When AuLiTa2 (No. 47) is calculated with WC, the volume is 16.3 Å^3/atom.

When ordered NaMnAs0.5Sb0.5 (No. 99) is calculated with TPSS (remark: doubtful: it includes the strain energy of another functional's geometry), the heat of formation is -0.32 eV/atom.

When Ba2NiB6O12 (R-3) is calculated with PBE+U, the largest single-site spin moment (m_max) is 1.820 μ_B.

We ran PW91 on Al3CoCu2 (No. 123) and found that its DOS near EF (about ±0.2 eV) is 0.313 states/eV per atom, its spin polarisation of the electronic states near the Fermi level is -16.62 % and its largest single-site spin moment (m_max) is 0.517 μ_B.

When O6RuSr2Ti (No. 87) is calculated with MACE-MPA-0 (machine-learned potential), the volume is 12.5 Å^3/atom.

When HfNTi (No. 31) is calculated with DFT-LDA, the total DOS at the Fermi energy is 0.477 states/eV per atom.

We ran AM05 on strontium (No. 225) and found that its volume is 53.3 Å^3/atom. In the lab, it shows a volume of 56.32 Å³/atom (diffraction).

When Ruddlesden–Popper SRO327 (No. 139) is calculated with GGA-PBEsol, the cell length a is 3.902 Å, the unit-cell edge length c is 20.30 Å, the mass density is 6.199 g/cc, the mean NN distance is 2.107 Å, the shortest center-to-vertex distance in the O coordination polyhedron is 1.951 Å and the d_max from O to its first coordination shell is 1.995 Å. In the lab, it shows a = 3.89, c = 20.552 Å (Sr3Ti2O7 type).

We ran GGA-PBE on layered hexagonal AlN (P63/mmc) and found that its cell length a is 3.312 Å, its unit-cell edge length c is 4.187 Å, its mass density is 3.422 g/cc, its mean NN distance is 1.912 Å and its smallest separation between any aluminum atom and another atom is 1.912 Å. When AlN (wurtzite, P63mc) is measured, the density is 3.26 g/cm³ (300 K).

We ran GGA-PBEsol on CaO6PbSnTi (No. 216) and found that its computed direct gap Eg,dir is 3.185 eV.

We ran PW91 on AgCl5K4 (No. 71) and found that its volume is 29.3 Å^3/atom.

When rock-salt lead monoselenide is calculated with r2SCAN meta-GGA, the hole effective mass mh* harmonically averaged over directions is 0.136 m_0. When PbSe (Fm-3m) is measured, the hole mass is 0.34 m_e (halite).

We ran GGA-PBEsol on ordered In0.25Ga0.25Al0.5N (No. 111) (+1.6% axial strain along [001] at fixed cross-section) and found that its electron effective mass m* is 0.20 m_0.

When Ag3Ta (No. 221) (lattice fixed to that of TaIr3) is calculated with GGA-PBE, the lowest optical phonon frequency at Γ (imaginary shown as negative) is 124.8 1/cm.

When Rb3GaP2 (C2/c) is calculated with PET-OMat-S (machine-learned potential) (remark: without LO-TO splitting), the top zone-centre optical mode is 465 1/cm.

When LiFeP2O7 (P21) (-3% uniaxial strain along [001], other dimensions held) is calculated with SevenNet-l3i5 (machine-learned potential) (remark: not the ground state), the E(ε) − E(0) is 4.594 meV per atom and the tension-positive uniaxial stress is -4.006 GPa.

When ordered NiGe0.5Si0.5 (No. 25) (uniaxial strain ε = +3% along [100]) is calculated with GGA-PBE, the computed energy gap is 0.00 eV.

When a nanosheet of ClCuTe2 is calculated with LAK, the conduction band minimum below the vacuum level is 3.98 eV.

When GaTe4V (No. 10) is calculated with DFT-LDA, the DOS near EF (about ±0.4 eV) is 0.663 states/eV per atom and the largest single-site spin moment (m_max) is 0.565 μ_B.

When wurtzite ZnO (P63mc) (at 5 GPa) is calculated with GGA-PBE (remark: doubtful), the static relative permittivity is 10.1. When ZnO (P63mc) at ambient pressure is measured, the static permittivity is 8.33.

When Cu6SbSn (No. 25) (uniaxial strain ε = +3% along [001]) is calculated with PBE+D3 (remark: doubtful), the E(ε) − E(0) is 3.182 meV per atom.

We ran GGA-PBEsol on rock-salt sodium hydride ((001) plane strained biaxially by -0.75%) and found that its static relative permittivity is 9.4.

When B1 lanthanum monobismuthide is calculated with GGA-PBEsol, the volume is 35.3 Å^3/atom.

When ordered PbZr0.5Ti0.5O3 (No. 99) (-3% axial strain along [110] at fixed cross-section) is calculated with SCAN, the computed direct gap Eg,dir is 2.484 eV.